Calculations on Mg₂GeO₄ [Imma, No. 74] with GAM yield a volume of 11 Å³ per atom. Experimentally, Mg2GeO4 (Fd-3m) has a volume of 10.01 Å³/atom (diffraction).

With DFT (LDA), we obtain for half-Heusler ZrRhSb a volume of 20 Å³ per atom.

With SCAN, we obtain for HfZrMoZn [P4mm] a volume of 18 Å³ per atom.

With DFT (PBEsol), we obtain for Mg4TeSe3 [Pm-3m] a volume of 22 Å³ per atom.

Calculations on Sr₂Ag₃In [Cm, No. 8] with DFT (r2SCAN) yield a volume of 27 Å³ per atom.

With r2SCAN+rVV10, we obtain for CoSb₃ skutterudite (under 1 GPa pressure) a volume of 23 Å³ per atom. When CoSb3 (Im-3) at ambient pressure is measured, the volume is 23.05 Å³/atom (diffraction).

With MACE-MPA-0 (machine-learned potential), we obtain for La₄Zn₂O [I4/mmm, No. 139] a volume of 27 Å³ per atom.

Calculations on Au₂ZnSnTe₄ [I4̄2m, No. 121] with r2SCAN+D3(BJ)-ATM yield a volume of 31 Å³ per atom.